Calculated properties

When Tl₅Ca₂Cd₆Te₅F₁₁ (P-4m2) (NM calculation) is calculated with r2SCAN+rVV10, the theoretical band gap is 1.7 eV. We ran DD-r2SCANH with spin-orbit coupling on Mg2GeO4 (Fd-3m) and found that its theoretical band gap is 7.1 eV. In the lab, Mg2GeO4 (spinel, Fd-3m) shows an optical gap of 5.1 eV (film, spectroscopic ellipsometry). We ran HSE06 on Ba4PbTi2SnO12 (P4/mmm) and found that its theoretical band gap is 2.9 eV. When Na3CuTa4O12 (P42/nmc) is calculated with r2SCAN, the theoretical band gap is 0.8 eV. When Hf₆CoSb₂ (P-62m) is calculated with r2SCAN, the theoretical band gap is 0.0 eV. When In₃ZrSn₃O₁₂ (R3) is calculated with r2SCAN, the theoretical band gap is 0.0 eV. We ran HSE06 on SrLa₅Ga₅HfO₁₈ (P3) and found that its theoretical band gap is 5.7 eV. When ordered In₀.₈Ga₀.₂N (Cmc2₁) is calculated with r2SCAN, the theoretical band gap is 0.4 eV. In experiments on In0.8Ga0.2N (alloy, P63mc), the band gap is 0.98 eV (film, 10 K, photoluminescence). When HoMgPt (P-62m) is calculated with r2SCAN (remark: 4f levels left out), the theoretical band gap is 0.0 eV. When Cd₆OS₅ (P-4m2) is calculated with HSE06, the theoretical band gap is 1.9 eV. We ran HSE06 on In3GaN4 (Pmn21) and found that its theoretical band gap is 1.1 eV. We ran r2SCAN on Na2SrLa2ZrTi2O11 (P4bm) and found that its theoretical band gap is 2.9 eV. When Ca2HfSnO6 (P21/c) is calculated with HSE06, the theoretical band gap is 6.1 eV. When InSbO4 (I41md) is calculated with HSE06, the theoretical band gap is 2.2 eV. When ordered Ba₁.₇₅Sr₀.₂₅PbTiO₆ (R-3m) is calculated with HSE06, the theoretical band gap is 2.4 eV. When Bi₂Cd₂O₇ (Fd-3m) is calculated with r2SCAN, the theoretical band gap is 0.0 eV.